Computed values

beta-Mn2V2O7 (C2/m)
functional: MN15
calculated band gap: 4.6 eV
measured: band gap = 1.75 eV (beta, monoclinic thortveitite-like, powder, UV-vis diffuse reflectance)

BaBi (P$\bar{6}$m2)
functional: PBEsol
cell volume per atom: 44 Å³/atom

Pb3CdSeTe3 (Cm), +3% biaxial strain in the (001) plane, other dimensions held
functional: PBEsol
calculated band gap: 0.5 eV

B$_{3}$P$_{2}$As (Pmm2), under 4 GPa pressure
functional: SCAN0
calculated band gap: 2.6 eV